DFT results

CrGa$_2$S$_4$ in P-3m1, biaxially strained by +1.5% in the (0001) plane / rVV10 / volume: 21.3 Å³/atom
YPtSn in P63mc / SevenNet-l3i5 (machine-learned potential) / bulk modulus: 92 GPa
ZnV$_2$O$_6$ in C2, biaxially strained by -1.5% in the (100) plane / DFT (PBEsol) / volume: 11.9 Å³/atom
Nb$_2$Al in I4/mmm / DFT (PBEsol) / lowest optical phonon at the zone centre (negative if imaginary): 179.3 cm⁻¹
In$_5$P$_4$Sb in R3m / PET-OMat-S (machine-learned potential) / volume: 28.3 Å³/atom
Ca2RhPt3 in R-3m / DFT (r2SCAN) / density of states within about 0.2 eV of the Fermi level: 0.376 states/eV per atom
Al$_4$BNPAs$_3$ in Cm / hybrid DFT (HSE06) / mean electron mass: 0.47 m_e
Ta2Nb4C3 in P-3m1 / DFT (PBEsol) / calculated band gap: 0.00 eV
LuYInGa in P4mm / DFT (PBEsol) / volume: 22.9 Å³/atom
YFe$_2$GeSi in I4mm, biaxially strained by +1.5% in the (001) plane / MACE-MPA-0 (machine-learned potential) / lowest optical phonon at the zone centre (negative if imaginary): 112.0 cm⁻¹
PbB$_2$HfO$_6$ in R-3 / DFT-LDA / hole mass (harmonic mean over directions): 1.488 m_e
Be3HgS4 in Cmmm / DFT (PBEsol) / density: 5.145 g/cm³ / mean distance to the nearest neighbour: 2.347 Å / lattice constant a: 6.963 Å / lattice constant b: 9.730 Å / lattice constant c: 3.391 Å / mean distance from the Be site to its 6 nearest neighbours: 2.381 Å
ZnHgS2 in P-4m2 / SCAN+rVV10 / volume: 22.1 Å³/atom
InGa$_5$NP$_4$As in R3 / MACE-MPA-0+D3(BJ) (machine-learned potential) / elastic constant C44: 30.54 GPa / highest zone-centre vibration of the computed cell: 420.1 cm⁻¹ / energy of mixing from In6NP4As and Ga6NP4As in the R3 structure: 2.833 meV/atom / Poisson's ratio (Hill average): 0.292 / Vickers hardness (empirical estimate): 5.641 GPa / longitudinal speed of sound in a polycrystal: 5.176 km/s
SrMgSeTe in R3m / DFT (PBEsol) / volume: 27.6 Å³/atom
Ba$_2$CrNbO$_6$ in Fm-3m / MACE-MPA-0 (machine-learned potential) (remark: not the ground state) / volume: 13.7 Å³/atom
Pb$_3$Zr$_2$SnO$_9$ in P3m1 / mBEEF (remark: doubtful: it includes the strain energy of another functional's geometry) / energy of formation: -2.33 eV/atom
Ge$_5$Si$_3$ in R3m, uniaxial strain ∥ [11-20]: -1.2% / DFT (r2SCAN) / calculated smallest direct gap: 0.968 eV
YZnPO in P4/nmm / DFT (r2SCAN) / energy of formation: -2.08 eV/atom
ScInAlN$_3$ in P3m1, under 8 GPa / LAK / volume: 10.6 Å³/atom
ErAuCu4 in F-43m, -2.4% biaxial strain in the (001) plane / DFT (PBEsol) / density: 12.23 g/cm³ / mean distance to the nearest neighbour: 2.542 Å / shortest distance from Cu to its first shell of neighbours: 2.389 Å / longest distance from Cu to its first shell of neighbours: 2.484 Å / strain normal to the (001) plane: 2.645 %
BaAg$_2$SnS$_2$Se$_2$ in C2 / DD-PBE0 / calculated band gap: 1.25 eV
CdIn2LaZn in I4mm, no. 107 / DFT (PBEsol) / phonon-limited resistivity at 300 K: 21.4 μΩ cm
SrAl in Cmcm / DFT (PBEsol) / phonon-limited resistivity at 300 K: 50.9 μΩ cm
In3GaN2As2 in Cm / PET-MAD-S 1.6+D3(BJ) (machine-learned potential) / elastic Debye temperature: 308.5 K
SrAg$_2$S$_2$ in I4$_1$/amd, uniaxially strained by +2% along [110], zero transverse strain / DFT (r2SCAN) / energy relative to the unstrained cell: 1.522 meV/atom / uniaxial stress, positive in tension: 1.004 GPa
Hf6NiGe2 in P-62m, +0.5% uniaxial strain along [0001] / PET-OMAD-S (machine-learned potential) / lowest optical phonon at the zone centre (negative if imaginary): 92.13 cm⁻¹
wolframite-type MgWO$_4$ in P2/c, biaxially strained by +0.8% in the (001) plane / DFT (r2SCAN) / volume: 11.0 Å³/atom; vs observed: unstrained MgWO4 (P2/c): volume 11.00 Å³/atom (diffraction)
rhombohedral KNbO3 in R3m / DFT-LDA / calculated band gap: 1.91 eV
Y2Mn2CoRuGe4 in C222 / DFT (PBEsol) / lowest optical phonon at the zone centre (negative if imaginary): 79.38 cm⁻¹
Cu2ZnSnS4 in I-4, +3.6% biaxial strain in the (001) plane / DFT-LDA / lowest optical phonon at the zone centre (negative if imaginary): 76.28 cm⁻¹
Mg$_4$Te$_2$SSe in Pmm2 / LAK (remark: doubtful) / hole mass (harmonic mean over directions): 0.736 m_e